tetragonal ScPb2SbO6 (No. 123), -1% uniaxial strain along [110] by optB88-vdW => harmonic mean of the directional hole effective masses 0.584 m_e
tetragonal ordered Ba0.5Ca0.5MnBi2 (No. 99), -1% biaxial strain in the (100) plane by SevenNet-l3i5 (machine-learned potential) (remark: not the ground state) => strain energy per atom 0.940 meV/atom, average in-plane normal stress (+ tensile, − compressive) -0.515 GPa
Ba2SnTiO6 (P4/mmm), +0.5% biaxial strain in the (110) plane by CHGNet 0.3.0 (machine-learned potential) => strain energy per atom 0.595 meV/atom, average in-plane normal stress (+ tensile, − compressive) 1.334 GPa
orthorhombic lead(II) sulfide (PbS) (No. 63) by HSE06@PBE => calculated band-gap energy 1.54 eV; vs measured: PbS (phase not stated): band gap = 0.41 eV (bulk value)
Sr2TiNbO6 (P4/mmm), -3% biaxial strain in the (001) plane, other dimensions held by RPBE (remark: doubtful: the k-mesh, or the interpolation on it, may be too coarse) => mean density of states in a window of roughly ±0.2 eV centred on E_F 0.191 states/eV per atom
orthorhombic disilicon dinitride oxide (Si2N2O) (No. 36), at 10 GPa by DFT-PBEsol => volume per atom 10.9 Å³ per atom; vs measured: Si2N2O (Cmc21) at ambient pressure: volume = 11.70 Å³/atom (diffraction)
monoclinic HfGe2SiO8 (No. 5) by DFT-PBE => heat of formation -2.23 eV atom⁻¹
wurtzite GeC (P63mc) by AM05 (remark: doubtful: it includes the strain energy of another functional's geometry) => relative energy E_rel (reference: Pm structure) -345.7 meV/atom
rock-salt silver(I) fluoride, +2.4% uniaxial strain along [001] by DFT (LDA) (remark: without LO-TO splitting) => maximum zone-center phonon frequency (no LO-TO splitting) 232 cm-1; vs measured: unstrained AgF (Fm-3m): zone-centre TO phonon = 176 cm⁻¹ (low temperature)
monoclinic Zr2SiN4 (No. 6) by SevenNet-l3i5+D3(BJ) (machine-learned potential) (remark: doubtful: it relaxed to a cell whose proportions differ from the given one's by over 8%) => Voigt–Reuss–Hill shear modulus 22.15 GPa, Hill Young's modulus E_H 61.13 GPa
TlBiMo2O6 (Pmm2), +3% biaxial strain in the (100) plane by rev-vdW-DF2 => volume per atom 13.6 Å³ per atom
B1 chromium nitride by DFT (LDA) (remark: not the ground state) => volume per atom 8.1 Å³ per atom; vs measured: volume = 8.92 Å³/atom (diffraction)
HfGeSi4N8 (Pm), +1.5% uniaxial strain along [010] by HSE06@PBE => calculated band-gap energy 4.12 eV
monoclinic RbGeBrI2 (No. 8), +2.4% uniaxial strain along [001] by DFT-PBE => volume per atom 45.4 Å³ per atom
Tl2OsCl3Br3 (Fmm2), +3.6% biaxial strain in the (001) plane, other dimensions held by SevenNet-l3i5 (machine-learned potential) => strain energy per atom 5.811 meV/atom, average in-plane normal stress (+ tensile, − compressive) 0.746 GPa
monoclinic ordered Ga0.5Al0.5NO4 (No. 5) by mBJ (remark: doubtful) => harmonic mean of the directional hole effective masses 4.211 m_e
monoclinic Pb6S3SeTe2 (No. 12), -0.5% biaxial strain in the (100) plane by DFT-PBE => calculated minimum direct energy gap 0.559 eV
YScAl2O6 (P-3m1) by DFT-PBE => Debye temperature from elastic constants 690.2 K
tetragonal CaPbSn2O6 (calcium lead tin oxide) (No. 123) by DFT-r2SCAN => calculated band-gap energy 2.45 eV
orthorhombic Lu-Co-Sn compound Lu4CoSn8 (No. 25), +1% biaxial strain in the (001) plane by DFT-r2SCAN => maximum first-shell bond length around tin 3.705 Å, strain perpendicular to the (001) plane -0.977 %
orthorhombic perovskite BTO by DFT-PBE => volume per atom 13.4 Å³ per atom; vs measured: volume = 12.85 Å³/atom (diffraction)
YFe3GaBi (P-6m2) by DFT-PBEsol => net magnetic moment μ 0.00 μB per atom
monoclinic ordered CGe0.6Si0.4 (No. 8) by PET-MAD-S 1.6 (machine-learned potential) => heat of formation 0.28 eV atom⁻¹
orthorhombic V-Ni-Cu compound VNiCu (No. 44), +3% uniaxial strain along [001] by DFT-r2SCAN => DOS at the Fermi level 0.611 states/eV per atom, Fermi-surface average of v_F 3.709 10⁵ m/s
SnSSe, freestanding sheet by BLYP (remark: doubtful) => electron affinity χ 4.83 eV
cubic ordered Mo0.25W0.75 (No. 225), on the lattice of Nb3Mo by DFT-PBE (remark: without LO-TO splitting) => maximum zone-center phonon frequency (no LO-TO splitting) 184 cm-1
cubic W-Pt-Co compound W6PtCo (No. 200) by DFT-PBEsol => net magnetic moment μ 0.21 μB per atom
RhCo (P3m1), P3m1 order with 12% unlike pairs by DFT-PBEsol => volume per atom 12.2 Å³ per atom
rhombohedral In3ScO6 (indium scandium oxide) (No. 155) by DFT-PBEsol (remark: doubtful) => harmonic mean of the directional hole effective masses 1.997 m_e
orthorhombic Sb2SSeI2 (No. 31), +2.4% uniaxial strain along [010] by r2SCAN+rVV10 => calculated band-gap energy 1.71 eV
Nb3V2N5 (I4/mmm), -1.5% biaxial strain in the (001) plane by DFT-PBEsol => mean density of states in a window of roughly ±0.2 eV centred on E_F 0.646 states/eV per atom, spin polarization near the Fermi level 18.55 %, maximum local spin moment 0.741 μB, strain energy per atom 10.07 meV/atom, average in-plane normal stress (+ tensile, − compressive) -11.11 GPa
D022 niobium trialuminide (No. 139) by PET-OMAD-S (machine-learned potential) => volume per atom 15.7 Å³ per atom